YbPd2Si [Pnma], (010) surface, 6.9 Å film; HSE06; calculated band gap 0.00 eV
LaNi3Zn2 [P6/mmm]; HSE12s; density of states within about 0.4 eV of the Fermi level 0.372 states/eV per atom
AgFeZr2F11 [C2/m], Sb substituting for Zr, 1 in 4; r2SCANh; calculated widest gap near the Fermi level 1.710 eV; calculated gap between filled and empty levels 0.206 eV; net spin moment of the cell 9 μB; largest spin moment on one atom 3.958 μB
YFe2SiP [I4mm]; r2SCAN; lattice constant a 3.871 Å; lattice constant c 9.432 Å
PdCuGa [I4mm]; r2SCAN; lattice constant a 3.085 Å; lattice constant c 8.552 Å; density 9.782 g/cm³; mean distance to the nearest neighbour 2.565 Å; shortest distance between two atoms 2.545 Å
LiAlSe2 [Pna21], (010) face, d_slab = 8.3 Å; HSEsol; calculated smallest direct gap 3.889 eV [experiment: bulk LiAlSe2 (Pna21): band gap 3.6 eV (powder, optical band gap)]
Cd4ZnSTe4 [Imm2], (100) surface, 4.4 Å film; HSE06; calculated band gap 2.42 eV
ordered CdS0.2Se0.8 [I-4m2], (100) face, d_slab = 4.3 Å; HSE06; ionization potential 6.29 eV